## YNi4B (space group P6/mmm), +1% biaxial strain in the (0001) plane, other dimensions held
SCAN results
density of states within about 0.4 eV of the Fermi level: 0.594 states/eV per atom

## K4CdZnSn2 (space group Cm, no. 8)
DFT-r2SCAN results
remark: doubtful: the gap is so narrow that the bands may be inverted
mean electron effective mass: 0.61 m_e

## Sc2GeO5 (space group C2/c, no. 15), uniaxial [010] strain of -2%
DFT-PBEsol results
mean electron effective mass: 0.87 m_e

## MoCl6 (space group P-31m), at 1 GPa
PET-OMat-S+D3(BJ) (machine-learned potential) results
volume: 23.4 Å³/atom

## Mg2AsN3 (space group Cmc2_1, no. 36)
HLE17 results
hole mass (harmonic mean over directions): 1.479 m_e
median energy of the optical transitions: 8.590 eV

## Hg3SnSeTe3 (space group R3m, no. 160)
r2SCAN-L results
remark: doubtful: it includes the strain energy of another functional's geometry
formation energy: -0.11 eV/atom

## Pb4SbAsBr2 (space group I-4m2, no. 119), (001) plane strained biaxially by +4.5%, remaining dimensions unchanged
WC results
energy relative to the unstrained cell: 39.84 meV/atom
mean in-plane stress, positive in tension: 3.894 GPa

## thortveitite-type indium germanate (space group C2/m, no. 12)
MACE-MPA-0 (machine-learned potential) results
volume: 13.5 Å³/atom
experiment: volume 12.54 Å³/atom (diffraction)

## TaFeRh6 (space group P4/mmm, no. 123)
DFT-HSE06 results
density of states within about 0.2 eV of the Fermi level: 0.392 states/eV per atom
spin polarisation near the Fermi level: 8.16 %
largest spin moment on one atom: 3.666 μB

## CsB3S5 (space group P1, no. 1), +3% [100] uniaxial strain, lateral dimensions fixed
optB88-vdW results
mean electron effective mass: 1.29 m_e

## Sc3RuIr2Pb3 (space group P-62m)
DFT-PBEsol results
formation energy: -0.47 eV/atom

## TiPtTe4 (space group P2/m, no. 10)
r2SCAN+D3(BJ) results
density of states within about 0.2 eV of the Fermi level: 0.512 states/eV per atom